paralaurionite (HPbOCl) was studied in PBE0@PBE, where its calculated lowest direct bandgap equals 4.458 eV.
A two-dimensional crystal of InTe in R3m, No. 160 (3 layers) was studied in PBE+D3, where its calculated lowest direct bandgap equals 0.823 eV. In experiments on InTe (P63/mmc), the band gap is 2.1 eV (film, 1 layer, scanning tunnelling spectroscopy).
Within PBE0@PBE, the (010) surface of monoclinic HfO2 in P21/c (7.8 Å film) is found to have a calculated lowest direct bandgap of 4.134 eV. When bulk HfO2 (monoclinic, P21/c) is measured, the smallest direct gap is 5.61 eV (powder, 300 K, diffuse reflectance).
Within HSE06@PBE, ordered In0.5Ga0.5S0.5Se0.5 in R3m, No. 160 is found to have a calculated lowest direct bandgap of 1.360 eV.